Computed values

Task: estimate the DFT-PBE result for Co7GeSi in P3m1.
Answer: magnetization M 1.04 μB/atom

Q: What does DFT-PBE give for Ga5AlSb6 in C222 ((001) biaxial strain, ε = -1.5%)?
A: The elastic strain energy is 3.519 meV atom⁻¹ and the mean in-plane normal stress in the tension-positive convention is -1.218 GPa.

Q: What does DFT-PBE give for PtPd2Ni3Si3 in Pm ((001) in-plane biaxial strain of +2%, no out-of-plane cell relaxation)?
A: The average nearest-neighbour interatomic distance is 2.381 Å, the shortest Pd nearest-neighbour distance is 2.334 Å and the maximum first-shell bond length around palladium is 3.032 Å.

Task: estimate the GFN1-xTB (tight binding) result for TaMo3S8 in P-6m2.
Answer: elastic modulus C33 86.58 GPa, elastic modulus C44 6.51 GPa and ν (Hill average) 0.312

Q: What does DFT-PBE give for CoNi7Si4 in P-3m1 (pressure: 10 GPa)?
A: The lattice parameter a is 3.853 Å, the cell length c is 9.788 Å, the density is 7.680 g cm⁻³, the average nearest-neighbour interatomic distance is 2.300 Å, the shortest Co nearest-neighbour distance is 2.451 Å and the maximum first-shell bond length around cobalt is 2.570 Å.

Q: What does DFT (LDA) give for InGaAlP3 in P3m1?
A: The θD from the mean sound velocity is 402.4 K.

Task: estimate the PBE+U result for SrEuSn3 in Pnna.
Answer: lattice parameter a 16.04 Å, cell length b 6.591 Å and cell length c 6.577 Å

Q: What does DFT-HSE06 give for CaRuO3 in Pm-3m (on the lattice of SrRuO3)?
A: The theoretical band gap is 0.00 eV.
Experiment gives unstrained CaRuO3 (Pnma) a band gap of 0 eV (a metal, no gap).

Task: estimate the DFT-PBE result for Sn3Si4Ge7 in Cm.
Answer: E_f 0.09 eV per atom

Task: estimate the PET-OMAD-S (machine-learned potential) result for Sn2CGe in Pmm2 (remark: doubtful: it relaxed to a cell whose proportions differ from the given one's by over 8%).
Answer: E_f 0.58 eV per atom

Task: estimate the DFT-PBEsol result for BaPbCu4O4 in I-4m2 (remark: doubtful).
Answer: directionally averaged hole effective mass (harmonic mean) 2.156 m₀

Task: estimate the DFT-PBE result for PbTe in Fm-3m (at 4 GPa).
Answer: VRH shear modulus G 29.34 GPa, E_Hill 74.95 GPa, elastic modulus C11 153.5 GPa, elastic modulus C12 7.38 GPa, elastic modulus C44 14.19 GPa and ν (Hill average) 0.277
Experiment gives PbTe (Fm-3m) at ambient pressure a C12 of 7.7 GPa (single crystal, 298 K, adiabatic) and a Poisson's ratio of 0.256 (isotropic average of measured elastic constants). Experiment gives PbTe (altaite, Fm-3m) at ambient pressure a C11 of 107.95 GPa (298 K). Experiment gives PbTe (cubic, Fm-3m) at ambient pressure a Young's modulus of 56 GPa (polycrystal, 293 K, isotropic average from single-crystal data). Experiment gives PbTe (rock salt, Fm-3m) at ambient pressure a shear modulus of 21.1 GPa (ultrasonic sound velocity) and a C44 of 13 GPa (300 K).

Task: estimate the DFT-r2SCAN result for Zr4S5Se3 in P3m1 (remark: doubtful: it includes the strain energy of another functional's geometry).
Answer: E_f -1.70 eV per atom

Task: estimate the DFT-PBE result for ordered Sn0.875Ge0.125 in P-43m.
Answer: electronic density of states near the Fermi level (within about 0.2 eV) 0.092 states/eV per atom

Task: estimate the PET-MAD-S 1.6 (machine-learned potential) result for B2 W0.5Mo0.5 in Pm-3m ((001) biaxial strain, ε = -0.75%).
Answer: mean atomic volume 15.8 A^3/atom

Task: estimate the DFT-PBEsol result for B4AsSb3 in Amm2.
Answer: E_f 0.31 eV per atom